Calculated properties

Q: What does r²SCAN give for GeNi$_{6}$Zn (P$\bar{6}$m2, No. 187)?
A: The calculated band gap is 0.0 eV.

Q: What does HSE06+D3 give for FPS$_{3}$ (Pc, No. 7)?
A: The volume is 24 Å³ per atom.

Task: estimate the PET-OMat-S (machine-learned potential) result for Ag$_{2}$Cs$_{2}$NiPdSe$_{4}$ (Pmm2, No. 25) (remark: without LO-TO splitting).
Answer: top optical phonon 255 cm⁻¹

Task: estimate the HSE result for Se$_{5}$Sn$_{3}$TeZn$_{3}$ (P3m1, No. 156).
Answer: energy of formation -0.5 eV per atom

Q: What does r²SCAN give for FeTe$_{6}$Ti$_{3}$ (R$\bar{3}$, No. 148)?
A: The elastic constant C33 is 101.4 GPa, the elastic constant C44 is 59.07 GPa, the Poisson's ratio (Hill average) is 0.194, the longitudinal speed of sound in a polycrystal is 4.139 km/s, the transverse speed of sound in a polycrystal is 2.551 km/s and the elastic Debye temperature is 291.9 K.

Task: estimate the r²SCAN result for skutterudite As$_{12}$LaOs$_{4}$ (uniaxial strain ε = -2.4% along [111]).
Answer: volume 18 Å³ per atom

Q: What does r²SCAN give for ferroelectric orthorhombic O$_{2}$Zr?
A: The hole mass (harmonic mean over directions) is 1.930 m_e.

Q: What does PET-OMat-S (machine-learned potential) give for YNi2Ge (P63/mmc)?
A: The shear modulus (Hill average) is 46.71 GPa, the Young's modulus (Hill average) is 121.4 GPa, the elastic constant C11 is 200.0 GPa, the elastic constant C12 is 94.16 GPa, the elastic constant C13 is 63.03 GPa and the elastic constant C33 is 115.6 GPa.

Task: estimate the MACE-MPA-0 (machine-learned potential) result for CoGeMo (Pnma, No. 62).
Answer: energy of formation -0.2 eV per atom

Task: estimate the GGA-PBEsol result for Co$_{2}$CuPd$_{2}$ (I4mm, No. 107).
Answer: bulk modulus 205 GPa

Q: What does HSE12s give for Fe$_{8}$MnPd$_{4}$Pt$_{3}$ (P4mm, No. 99)?
A: The volume is 15 Å³ per atom.

Task: estimate the rVV10 result for C$_{6}$H$_{8}$Cl$_{4}$Hg$_{2}$N$_{2}$ (P$\bar{1}$, No. 2).
Answer: volume 14 Å³ per atom
In the lab, it shows a volume of 13.95 Å³/atom (100 K, diffraction).

Q: What does SCAN give for InPSTe2 (Imm2) (remark: doubtful)?
A: The density of states within about 0.2 eV of the Fermi level is 0.294 states/eV per atom.

Task: estimate the LDA result for Ag$_{2}$NbO$_{6}$Ta (R3, No. 146) (remark: doubtful: it includes the strain energy of another functional's geometry).
Answer: energy of formation -2.2 eV per atom

Q: What does GGA-PBEsol give for FePdPt$_{6}$ (P4/mmm, No. 123)?
A: The energy of formation is -0.1 eV per atom.

Q: What does GGA-PBEsol give for CuZr (Pm-3m)?
A: The lattice constant a is 3.227 Å, the density is 7.650 g/cm³, the mean distance to the nearest neighbour is 2.794 Å, the shortest distance from Cu to its first shell of neighbours is 2.794 Å and the longest distance from Cu to its first shell of neighbours is 2.794 Å.
In the lab, CuZr (Pm-3m) shows a = 3.262 Å (CsCl type). In the lab, CuZr (amorphous) shows a density of 7.3 g/cm³.

Q: What does r²SCAN give for NbO$_{8}$Ru$_{3}$ (C2/m, No. 12)?
A: The energy of formation is -1.7 eV per atom.

Task: estimate the OFR2 result for MoRh (P4/mmm) (-1.6% biaxial strain in the (001) plane).
Answer: density of states within about 0.2 eV of the Fermi level 0.536 states/eV per atom, mean Fermi velocity 7.276 10⁵ m/s, energy relative to the unstrained cell 12.54 meV/atom and mean in-plane stress, positive in tension -8.386 GPa

Task: estimate the GGA-PBEsol result for Ga$_{4}$Mn$_{2}$RhRu$_{5}$ (Cm, No. 8) (+1% isotropic strain within the (010) plane) (remark: not the ground state).
Answer: calculated band gap 0.0 eV

Q: What does HSEsol give for AlLa$_{4}$O$_{12}$Y$_{3}$ (P$\bar{1}$, No. 2) (+2.4% isotropic strain within the (100) plane)?
A: The calculated band gap is 5.7 eV.

Q: What does MACE-MPA-0 (machine-learned potential) give for AuO$_{6}$SbSr$_{2}$ (C2/m, No. 12)?
A: The energy of formation is -1.9 eV per atom.

Task: estimate the r²SCAN result for ZrTi3O8 (Pm) (+2.4% uniaxial strain along [010], other dimensions held).
Answer: calculated band gap 2.9 eV

Task: estimate the GGA-PBEsol result for BaYb2NiO5 (Immm) (+1.5% [001] uniaxial strain) (remark: 4f moments left out).
Answer: net moment 0.1 μB per atom

Task: estimate the SevenNet-0 (machine-learned potential) result for C$_{3}$N$_{2}$NbZr$_{4}$ (R$\bar{3}$m, No. 166).
Answer: volume 12 Å³ per atom

Q: What does GGA-PBEsol give for CoGe$_{2}$Mn$_{3}$V$_{2}$ (R3m, No. 160)?
A: The elastic constant C44 is 119.4 GPa, the Poisson's ratio (Hill average) is 0.290, the longitudinal speed of sound in a polycrystal is 6.974 km/s, the transverse speed of sound in a polycrystal is 3.794 km/s and the elastic Debye temperature is 560.1 K.

Task: estimate the MACE-MPA-0 (machine-learned potential) result for epsilon-CoSi (+1.5% isotropic strain within the (110) plane).
Answer: energy relative to the unstrained cell 6.774 meV/atom and mean in-plane stress, positive in tension 6.534 GPa

Task: estimate the MACE-MPA-0 (machine-learned potential) result for CuGaOSe (P3m1, No. 156) (under 2.5 GPa).
Answer: volume 17 Å³ per atom

Q: What does PET-OMAD-S (machine-learned potential) give for Ga3AlSb4 (Amm2)?
A: The volume is 29 Å³ per atom.

Q: What does optB88-vdW give for In$_{3}$La$_{2}$Te$_{6}$Y (C2/m, No. 12)?
A: The hole mass (harmonic mean over directions) is 0.222 m_e.

Task: estimate the r²SCAN+D3(BJ) result for BrCN (Imm2, No. 44).
Answer: mean electron mass 0.76 electron masses

Task: estimate the HSE result for BC$_{4}$CuN$_{4}$ (P$\bar{4}$3m, No. 215) (+1% isotropic strain within the (110) plane).
Answer: calculated band gap 4.8 eV

Task: estimate the r²SCAN result for HfMo$_{6}$P$_{4}$ (P$\bar{6}$m2, No. 187) (under 1.5 GPa).
Answer: volume 15 Å³ per atom